| formula | space group | case | expt. | functional | remark | cell volume per atom [A^3/atom] |
|---|---|---|---|---|---|---|
| Mg3Rh2CuIn3 | P-62m | - | - | MS2 | - | 17.3 |
| PtFe₃ | No. 166 | - | PtFe3 (Pm-3m): volume = 12.97 Å³/atom (diffraction) | EAM (force field) | - | 12.2 |
| AgYAl | P63/mmc | - | - | DFT (r2SCAN) | - | 21.6 |
| B₃As₂Sb | No. 44 | - | - | DFT (LDA) | - | 14.7 |
| ZrNbAl₆ | No. 65 | - | - | r²SCAN-L | - | 16.4 |
| CsRb2MgBr5 | Immm | +0.75% biaxial strain in the (100) plane | - | DFT (LDA) | - | 34.9 |
| SrGeF | No. 166 | - | - | DFT (r2SCAN) | - | 20.8 |
| manganese phosphide (MnP) | No. 63 | - | MnP (Pnma): volume = 12.34 Å³/atom (diffraction) | hybrid DFT (HSE06) | - | 11.0 |
| La₂CoSi | No. 160 | - | - | r²SCAN+rVV10 | - | 27.4 |
| La₂PdCuZn₄ | No. 38 | - | - | hybrid DFT (HSE06) | - | 20.0 |
| indium antimonide (InSb) | - | - | volume = 33.85 Å³/atom (diffraction) | PET-OMAD-S+D3(BJ) (machine-learned potential) | - | 33.3 |
| VOsPt2 | P4/mmm | - | - | DFT-PBEsol | - | 14.1 |
| ordered Ta₂Mo₀.₅W₀.₅ | No. 65 | - | - | hybrid DFT (HSE06) | - | 17.2 |
| La4Co3IrGe4 | I-42m | - | - | hybrid DFT (HSE06) | doubtful | 22.0 |
| 3R-tungsten diselenide | No. 160 | (0001) biaxial strain, ε = -0.5% | unstrained WSe2 (P63/mmc): volume = 20.26 Å³/atom (diffraction) | DFT (LDA) | - | 19.4 |
| ordered K₀.₅Rb₀.₅TlO | No. 8 | (010) biaxial strain, ε = -0.8% | - | PET-OMat-S+D3(BJ) (machine-learned potential) | - | 24.2 |